PET-OMat-S (machine-learned potential) run on VTi3Si3Ge (Pm) finished: shear modulus (Hill average) = 84.88 GPa, Young's modulus (Hill average) = 212.8 GPa
SevenNet-l3i5 (machine-learned potential) run on Ru2FeNiSi8 (R3m, no. 160) finished: shear modulus (Hill average) = 20.98 GPa, Young's modulus (Hill average) = 60.12 GPa, elastic constant C11 = 158.0 GPa, elastic constant C12 = 130.7 GPa, elastic constant C13 = 141.2 GPa, elastic constant C33 = 235.4 GPa
Stillinger-Weber (force field) run on Zn5STe4 (R3m, no. 160) finished: shear modulus (Hill average) = 26.77 GPa, Young's modulus (Hill average) = 71.16 GPa, elastic constant C11 = 115.6 GPa, elastic constant C12 = 57.07 GPa, elastic constant C13 = 45.32 GPa, elastic constant C33 = 101.3 GPa
GGA-PBE run on Ba2HgZnO4 (P4/mmm, no. 123) finished: shear modulus (Hill average) = 22.31 GPa, Young's modulus (Hill average) = 58.44 GPa, elastic constant C11 = 101.7 GPa, elastic constant C12 = 48.26 GPa, elastic constant C13 = 22.49 GPa, elastic constant C33 = 80.92 GPa
PET-OMat-S (machine-learned potential) run on YFeO3 (Pm-3m) finished: shear modulus (Hill average) = 83.21 GPa, Young's modulus (Hill average) = 191.8 GPa, elastic constant C11 = 225.5 GPa, elastic constant C12 = 25.10 GPa, elastic constant C44 = 73.47 GPa, Poisson's ratio (Hill average) = 0.152
SevenNet-l3i5+D3(BJ) (machine-learned potential) run on Na2TaNbO6 (R3, no. 146) finished: shear modulus (Hill average) = 54.27 GPa, Young's modulus (Hill average) = 141.6 GPa, elastic constant C11 = 216.2 GPa, elastic constant C12 = 82.56 GPa, elastic constant C13 = 75.77 GPa, elastic constant C33 = 186.9 GPa
MACE-MPA-0 (machine-learned potential) run on Sc5InN6 (C2/m, no. 12) finished: shear modulus (Hill average) = 138.4 GPa, Young's modulus (Hill average) = 333.0 GPa
GGA-PBEsol run on SnSi11 (P3m1) finished: shear modulus (Hill average) = 48.84 GPa, Young's modulus (Hill average) = 123.1 GPa, elastic constant C11 = 153.2 GPa, elastic constant C12 = 58.02 GPa, elastic constant C13 = 43.21 GPa, elastic constant C33 = 176.9 GPa
r²SCAN run on Al4PAs3 (Pmm2, no. 25) finished: shear modulus (Hill average) = 46.87 GPa, Young's modulus (Hill average) = 117.6 GPa, Poisson's ratio (Hill average) = 0.255, Vickers hardness (empirical estimate) = 7.077 GPa, longitudinal speed of sound in a polycrystal = 6.478 km/s
GGA-PBEsol run on W3Ni (Pm-3m) (remark: doubtful) finished: shear modulus (Hill average) = 90.28 GPa, Young's modulus (Hill average) = 245.9 GPa, elastic constant C11 = 345.8 GPa, elastic constant C12 = 272.8 GPa, Poisson's ratio (Hill average) = 0.362, longitudinal speed of sound in a polycrystal = 4.875 km/s
PET-OMat-S (machine-learned potential) run on PbCu2O3 (Cmmm) finished: shear modulus (Hill average) = 37.39 GPa, Young's modulus (Hill average) = 99.64 GPa, Poisson's ratio (Hill average) = 0.333, longitudinal speed of sound in a polycrystal = 4.447 km/s, transverse speed of sound in a polycrystal = 2.227 km/s, elastic Debye temperature = 308.3 K
EAM (force field) run on NiAg (R-3m) finished: shear modulus (Hill average) = 37.02 GPa, Young's modulus (Hill average) = 101.2 GPa, elastic constant C11 = 189.7 GPa, elastic constant C12 = 100.6 GPa, elastic constant C13 = 90.74 GPa, elastic constant C33 = 200.2 GPa
r²SCAN run on indium nitride finished: shear modulus (Hill average) = 56.73 GPa, Young's modulus (Hill average) = 149.4 GPa, elastic constant C11 = 218.6 GPa, elastic constant C12 = 105.0 GPa, elastic constant C13 = 87.15 GPa, elastic constant C33 = 225.3 GPa [experiment: C12 104 GPa (wurtzite, 300 K); InN (P63mc): C11 225 GPa (film, grazing-incidence inelastic x-ray scattering), C13 108 GPa (film, grazing-incidence inelastic x-ray scattering), C33 265 GPa (film, grazing-incidence inelastic x-ray scattering)]
DFT-LDA run on 2H-SiGe finished: shear modulus (Hill average) = 61.76 GPa, Young's modulus (Hill average) = 149.5 GPa, energy relative to the P3m1 structure = 18.79 meV/atom, Poisson's ratio (Hill average) = 0.210, Vickers hardness (empirical estimate) = 9.325 GPa
PET-OMAD-S (machine-learned potential) run on Ge11C (Cm, no. 8) finished: shear modulus (Hill average) = 42.44 GPa, Young's modulus (Hill average) = 106.4 GPa, Poisson's ratio (Hill average) = 0.253, Vickers hardness (empirical estimate) = 6.409 GPa, longitudinal speed of sound in a polycrystal = 4.868 km/s, transverse speed of sound in a polycrystal = 2.799 km/s
PET-OMat-S (machine-learned potential) run on SnGePb3 (Cm, no. 8) finished: shear modulus (Hill average) = 11.88 GPa, Young's modulus (Hill average) = 31.52 GPa